| formula | symmetry | observed | functional | result |
|---|---|---|---|---|
| L10 PtZn(102) slab | - | - | r2SCAN+rVV10 | surface energy per unit area 2.03 J m⁻² |
| K3Zn2F7 | I4/mmm | volume 14.60 Å³/atom (diffraction) | DFT-r2SCAN | V/N 14.4 Å³/atom |